{"formula": "ordered Ta1.5Nb0.5SnS6", "sg": "P1", "xc": "MACE-MPA-0 (machine-learned potential)", "remark": "without LO-TO splitting", "highest optical phonon frequency at Γ [1/cm]": 409}
{"formula": "ordered NaIn0.5Ga0.5Se2", "sg": "I-4", "xc": "PET-OMAD-S+D3(BJ) (machine-learned potential)", "remark": "doubtful: it relaxed to a cell whose proportions differ from the given one's by over 8%; without LO-TO splitting", "highest optical phonon frequency at Γ [1/cm]": 263}
{"formula": "SrCoCuZn", "sg": "R3m", "xc": "HSE", "remark": "without LO-TO splitting", "highest optical phonon frequency at Γ [1/cm]": 204}
{"formula": "SrVB4", "sg": "P6/mmm", "xc": "MACE-MPA-0 (machine-learned potential)", "remark": "without LO-TO splitting", "highest optical phonon frequency at Γ [1/cm]": 718}
{"formula": "Mg3Bi2S2Cl8", "sg": "C2/m", "xc": "SevenNet-l3i5+D3(BJ) (machine-learned potential)", "remark": "without LO-TO splitting", "highest optical phonon frequency at Γ [1/cm]": 463}
{"formula": "Fe3Ni5", "sg": "P4/mmm", "xc": "PET-OMat-S (machine-learned potential)", "remark": "without LO-TO splitting", "highest optical phonon frequency at Γ [1/cm]": 286}
{"formula": "Ni2CuAl4", "sg": "R-3m", "xc": "MACE-MPA-0 (machine-learned potential)", "remark": "without LO-TO splitting", "highest optical phonon frequency at Γ [1/cm]": 338}
{"formula": "CaC2", "sg": "P-1", "xc": "DFT-LDA", "remark": "without LO-TO splitting", "highest optical phonon frequency at Γ [1/cm]": 1896, "experiment": "CaC2 (I4/mmm): highest zone-centre phonon 1858 cm⁻¹ (Raman)"}